DFT results

At the HISS+SOC level, Al4NP2As [Pmm2] (under uniaxial strain of -0.5% in the [001] direction) shows a calculated energy gap of 1.90 eV.
At the DFT-PBEsol level, Mo7Ir [Pm-3] (at the lattice parameters of Ta7Ir) (remark: doubtful) shows a DOS near E_F (about ±0.2 eV) of 0.849 states/eV per atom.
According to DFT-HSE06, La2MgZnN [P4/mmm] has a Debye temperature from elastic constants of 330.9 K.
According to DFT-PBEsol, Mg3HgS4 [P-43m] has a shear modulus (VRH average) of 17.35 GPa, an E_Hill of 47.33 GPa, a c11 of 70.68 GPa, a c12 of 51.77 GPa and a c44 of 26.02 GPa.
According to optB88-vdW, SrSn2SbAs [C2/m] has a ΔH_mix relative to SrSn2Sb2 (R-3m) and SrSn2As2 (R-3m) of 15.99 meV/atom.
According to DFT (LDA), SnSi3CGe3 [Amm2] (remark: without LO-TO splitting) has an ω_max(Γ) of 642 cm^-1.
According to MACE-MPA-0 (machine-learned potential), SnP3 [Pmm2] (remark: doubtful: it relaxed to a cell whose proportions differ from the given one's by over 8%) has a mean atomic volume of 20.0 Å3/atom. As measured, SnP3 (R-3m) has a volume of 20.65 Å³/atom (diffraction).
At the DFT-r2SCAN level, Sc3AlN4 [R-3m] ((0001) in-plane biaxial strain of +1%) shows a calculated energy gap of 0.60 eV.
At the vdW-DF3-opt2 level, SnGePb [P3m1] shows a calculated energy gap of 0.00 eV.
According to DFT-r2SCAN, Fe3Mo3Pt2 [R32] (remark: doubtful: it relaxed to a cell whose proportions differ from the given one's by over 8%) has a calculated energy gap of 0.00 eV.
At the DFT (LDA) level, Sc6Ga2N [Fm-3m] (remark: doubtful: it includes the strain energy of another functional's geometry) shows an enthalpy of formation of -0.91 eV atom⁻¹.
According to DFT-HSE06, SrCaSc4O8 [F-43m] has a lowest optical phonon frequency at Γ (imaginary shown as negative) of 158.6 cm^-1.
According to DFT-r2SCAN, MoSbF6 [R-3] has a magnetization M of 0.38 μ_B/atom.
According to DFT-PBEsol, Ta3W4Nb [Pmm2] has a Debye temperature from elastic constants of 275.9 K.
According to PET-OMat-S (machine-learned potential), ScGaAl2N4 [P3m1] has a c44 of 67.86 GPa, a Voigt-Reuss-Hill Poisson ratio ν_VRH of 0.283, a polycrystalline longitudinal sound velocity of 8.404 km/s, a S-wave velocity of the polycrystalline material of 4.623 km/s and a Debye temperature from elastic constants of 672.2 K.
According to DFT (LDA), Ga2CS [I-42d] ((100) in-plane biaxial strain of -2.4%) has an elastic strain energy of 11.07 meV/atom and an avg. in-plane stress (+ = tension) of -4.799 GPa.
At the DFT-HSE06 level, Ga2O3 [Pbcn] ((100) in-plane biaxial strain of +2%) shows a calculated minimum direct band gap of 4.093 eV. Measurements on unstrained Ga2O3 (β, C2/m) find a smallest direct gap of 4.9 eV (ARPES).
At the AM05 level, Mg2Zn2S3Te [Cmmm] shows a calculated energy gap of 0.00 eV.
At the DFT-r2SCAN level, Nb2VB4 [Immm] shows a mean atomic volume of 9.9 Å3/atom.
According to SevenNet-0 (machine-learned potential), ScKTe2 [R3m] has a c44 of 0.85 GPa and a Voigt-Reuss-Hill Poisson ratio ν_VRH of 0.402.
At the DFT-r2SCAN level, YSi2TaO8 [I-4m2] (remark: without LO-TO splitting) shows an ω_max(Γ) of 1070 cm^-1.
At the r2SCAN+D3(BJ) level, SrOBr [C2/m] (at a pressure of 6 GPa) shows a maximum distance from Br to its first-shell neighbors of 3.069 Å and a ΔV/V of -19.36 %.
At the DFT-HSE06 level, Ti3Zn2Cd [Cmmm] shows a DOS near E_F (about ±0.4 eV) of 0.438 states/eV per atom, a spin polarisation near the Fermi level of 15.15 % and a maximum local spin moment of 1.006 Bohr magnetons.
According to PET-OMat-S (machine-learned potential), LuZr3Al8 [P3m1] has an enthalpy of formation of -0.52 eV atom⁻¹.